With r²SCAN, we obtain for orthorhombic PdSiTe (Pca21, #29) a volume of 20.2 Å³ per atom.
With r²SCAN, we obtain for wurtzite InP (biaxial ε∥ = -1.6%, (10-10) plane) a volume of 25.2 Å³ per atom. Experiment gives unstrained InP (F-43m) a volume of 25.27 Å³/atom (diffraction).
Calculations on NaCl-type MgSe with MACE-MPA-0 (machine-learned potential) yield a volume of 20.8 Å³ per atom.
Calculations on hexagonal Au2SnBi intermetallic (P-6m2, #187) (P-6m2 chemical order, 100% hetero-pairs) with PBEsol yield a volume of 23.9 Å³ per atom.
Calculations on monoclinic FeCo4Pt8 intermetallic (C2/m, #12) (at 8 gigapascals) with EAM (force field) yield a volume of 13.0 Å³ per atom.
With BEEF-vdW, we obtain for orthorhombic tin telluride SnTe3 (Cmcm, #63) a volume of 34.3 Å³ per atom.
With MS-B86bl, we obtain for cubic Ta4CoRh intermetallic (F-43m, #216) (remark: not the ground state; doubtful) a volume of 16.9 Å³ per atom.
Calculations on orthorhombic sodium palladium oxide Na2Pd3O4 (Immm, #71) with LDA yield a volume of 11.7 Å³ per atom.
Calculations on rhombohedral Pt3S5Se (R3, #146) with r2SCAN+rVV10 yield a volume of 19.2 Å³ per atom.
Calculations on Hf3PbO (Cmcm) (-2% biaxial strain in the (010) plane) with PBEsol yield a volume of 17.6 Å³ per atom.
Calculations on monoclinic Ba2MgAgAl4 intermetallic (C2/m, #12) (uniaxial strain ε = -1.6% along [010]) with PET-OMat-S (machine-learned potential) yield a volume of 28.5 Å³ per atom.
Calculations on cubic cesium uranium iodide Cs2UI6 (Fm-3m, #225) with MS-B86bl yield a volume of 57.5 Å³ per atom.
Calculations on La2Y3LuO9 (P3m1) (-1.2% uniaxial strain along [0001]) with SevenNet-0 (machine-learned potential) yield a volume of 14.5 Å³ per atom.
Calculations on double perovskite Ba2MgUO6 (biaxial ε∥ = +2%, (111) plane) with r²SCAN yield a volume of 15.2 Å³ per atom.
Calculations on trigonal PbGe14Si (P3m1, #156) with PET-OMat-S (machine-learned potential) yield a volume of 24.8 Å³ per atom.
Calculations on orthorhombic Ta2Al3 intermetallic (Cmcm, #63) with r²SCAN yield a volume of 16.2 Å³ per atom.
Calculations on hexagonal Nb2Cu3Al intermetallic (P63/mmc, #194) with PBEsol yield a volume of 13.8 Å³ per atom.
Calculations on MgCdHg2S4 (Pmm2) with SCAN+rVV10 yield a volume of 24.5 Å³ per atom.
With PET-OMAD-S (machine-learned potential), we obtain for Ga2Al2PAs3 (P3m1) a volume of 22.2 Å³ per atom.
Calculations on orthorhombic CFN (Imm2, #44) (at 1 gigapascals) with SevenNet-0+D3(BJ) (machine-learned potential) yield a volume of 14.1 Å³ per atom.
Calculations on tetragonal Ta2Co intermetallic (I4/mcm, #140) with EAM (force field) yield a volume of 15.7 Å³ per atom. As measured, it has a volume of 15.49 Å³/atom (diffraction).
Calculations on orthorhombic LaCu2AsP (Cmmm, #65) with PBEsol yield a volume of 17.3 Å³ per atom.
With r2SCAN+D3(BJ), we obtain for bcc SF6 (at 2 gigapascals) (remark: doubtful: two programs disagree under rev-vdW-DF2) a volume of 12.0 Å³ per atom. When SF6 (C2/m) at ambient pressure is measured, the volume is 12.64 Å³/atom (diffraction).
Calculations on α-WB (I41/amd) (at 10 GPa) with SG4 yield a volume of 10.0 Å³ per atom. In experiments on WB (I41/amd) at ambient pressure, the volume is 10.27 Å³/atom (diffraction).